Computed values

Formula, Space group, Case, Functional, Remark, High-frequency dielectric constant, measured
cadmium telluride CdTe, -, -, r2SCAN+rVV10, -, 7.47, "electronic permittivity = 7.2 (zincblende, 300 K)"
alpha-Bi2Te3, -, -, B3LYP, it relaxed far from the starting structure, 11.5, electronic permittivity = 50 (along c)
ZnAl2O4 spinel, Fd-3m, -, revPBE, -, 3.49, -
cubic spinel CdCr2O4, -, -, RPBE, -, 6.00, "electronic permittivity = 4.6 (cubic spinel, single crystal, infrared reflectivity fit)"
aragonite (CCaO3), -, -, HSEsol, -, 2.71, "CCaO3 (R-3c): electronic permittivity = 2.17 (along c, infrared reflectance)"
bixbyite In2O3, Ia-3, on the r2SCAN structure, "r2SCAN with spin-orbit coupling, by independent particles and with the shift to HSE06's gap", -, 3.96, electronic permittivity = 4.08 (single crystal)
rock-salt PbSe, Fm-3m, -, DFT-r2SCAN, -, 17.1, electronic permittivity = 25.2 (298 K)
CdIn2S4, Fd-3m, -, DFT-r2SCAN, -, 6.31, electronic permittivity = 6.5
monoclinic calcium vanadium oxide CaV2O6, No. 12, -, r2SCAN+D3, -, 3.88, -
orthorhombic BiO4Ta, -, -, DFT-PBE, -, 5.76, -
wurtzite GaN, P63mc, -, HSE06+D3, -, 5.05, electronic permittivity = 5.3
tetragonal Ca2O7Si2Zn, No. 113, -, HSEsol, -, 2.80, -
LiAl(PO4)(OH), P-1, -, r2SCAN+D3, -, 2.65, -
thortveitite-type Mn2P2O7, C2/m, -, DFT-HSE06, -, 2.89, -
siderite (CFeO3), -, -, RPBE, -, 4.51, -
rocksalt CsF, -, -, r2SCAN+D3, -, 2.29, electronic permittivity = 2.16 (293 K)
rocksalt PbTe, -, -, r2SCAN+rVV10, -, 23.2, electronic permittivity = 33 (approximate value)
rocksalt EuS, No. 225, -, HSE06+D3, -, 7.15, "electronic permittivity = 4.7 (rocksalt, single crystal, 298 K, reflectivity)"
wurtzite CdS, P63mc, on the r2SCAN+D4 structure, DFT-r2SCAN, -, 5.39, electronic permittivity = 5.2
monoclinic CaFeO6Si2, No. 15, -, B3LYP, -, 2.98, -
LaPO4, P21/c, -, HSEsol, -, 3.22, -
chalcopyrite CdSnP2, I-42d, on the r2SCAN+rVV10 structure, r2SCAN+rVV10 with independent particles and HSE06's gap, -, 9.99, "electronic permittivity = 10 (chalcopyrite, 300 K, unpolarized, infrared)"
zinc-blende AlAs, F-43m, -, DFT-PBE, -, 9.50, electronic permittivity = 8.16 (300 K)
cubic lithium hydride LiH, No. 225, using the r²SCAN-relaxed structure, r2SCAN with independent particles and r2SCAN's gap, -, 3.81, electronic permittivity = 3.6 (table mostly at 300 K)